KVTeO5 (P21/c): theory against experiment

Volume
- calculated, r2SCAN+rVV10: 14.84 Å³/atom
- calculated, r²SCAN: 15.39 Å³/atom
- expt.: 15.41 Å³/atom (293 K, diffraction)